First-principles data

| Compound | Symmetry | Case | experiment | Functional | Remark | Highest optical phonon frequency at Γ [cm^-1] |
|---|---|---|---|---|---|---|
| L12 Pt₃In | Pm3̄m | +1.6% biaxial strain in the (111) plane, other dimensions held | - | PET-OMAD-S (machine-learned potential) | without LO-TO splitting | 172 |
| rhombohedral ZnSe | R3m | -1% biaxial strain in the (0001) plane | unstrained ZnSe (zinc blende, F-43m): highest zone-centre phonon 205 cm⁻¹ (powder, 300 K, Raman scattering) | PET-OMat-S (machine-learned potential) | without LO-TO splitting | 228 |
| monoclinic CoAl₇ | P2/m | - | - | GGA-PBEsol | without LO-TO splitting | 413 |
| NaCl-type GaTe | - | +2.25% biaxial strain in the (001) plane | unstrained GaTe (monoclinic layered, C2/m): highest zone-centre phonon 283 cm⁻¹ (single crystal, 300 K, micro-Raman) | r²SCAN | without LO-TO splitting | 104 |
| hexagonal W₂AlC | P6₃/mmc | -0.75% biaxial strain in the (10-10) plane | - | GGA-PBEsol | without LO-TO splitting | 709 |
| orthorhombic La₂Pt₂Al | Immm | - | - | HSE | without LO-TO splitting | 271 |
| TiNbWAl | P4mm | at 7.5 GPa | - | GGA-PBEsol | without LO-TO splitting | 333 |
| Ti2V2C3N | Cmmm | - | - | PET-MAD-S 1.6 (machine-learned potential) | without LO-TO splitting | 740 |
| Hg6ZnS2Se5 | R3m | - | - | PET-MAD-S 1.6 (machine-learned potential) | without LO-TO splitting | 253 |
| monoclinic SrSF₆ | C2 | - | - | PET-MAD-S 1.6+D3(BJ) (machine-learned potential) | without LO-TO splitting | 777 |
| cubic Mn₃Sn | Pm3̄m | - | - | SevenNet-0 (machine-learned potential) | not the ground state; without LO-TO splitting | 236 |
| cubic MgTiF₆ | Fm3̄m | - | - | PET-MAD-S 1.6+D3(BJ) (machine-learned potential) | without LO-TO splitting | 663 |
| 2H-WSe₂ | - | +4.5% shear strain between [1-100] and [11-20] | unstrained WSe2 (P63/mmc): highest zone-centre phonon 310 cm⁻¹ (resonant Raman scattering) | DFT-LDA | without LO-TO splitting | 309 |
| trigonal Ru₃IrNi₂ | P3m1 | - | - | PET-OMat-S (machine-learned potential) | without LO-TO splitting | 270 |
| tetragonal Hf₂Zr₃Zn | P4/mmm | - | - | GGA-PBEsol | without LO-TO splitting | 183 |
| tetragonal YTiGe | P4/nmm | - | - | GGA-PBEsol | without LO-TO splitting | 272 |
| trigonal BaMgPd₂Cd₂ | P3̄m1 | - | - | GGA-PBEsol | without LO-TO splitting | 198 |
| tetragonal LaRh₂PtB | P4/mmm | - | - | HSE | without LO-TO splitting | 536 |
| Fe3Cu3Sb2As | P-6 | - | - | PET-OMat-S (machine-learned potential) | not the ground state; without LO-TO splitting | 242 |
| RbNaZnS2 | C2/c | - | - | PET-OMat-S+D3(BJ) (machine-learned potential) | without LO-TO splitting | 333 |
| orthorhombic HgCd₄SSe₄ | Imm2 | - | - | PET-OMAD-S (machine-learned potential) | without LO-TO splitting | 252 |
| rhombohedral ordered In₀.₂Ga₀.₈Sb | R3m | at 1.5 GPa | - | GGA-PBEsol | without LO-TO splitting | 223 |
| tetragonal YLuO₂H₂ | P4̄m2 | on the lattice of LaYO2H2 | - | r²SCAN | without LO-TO splitting | 1030 |
| Cs2SrF4 | I4/mmm | - | - | HISS+SOC | without LO-TO splitting | 364 |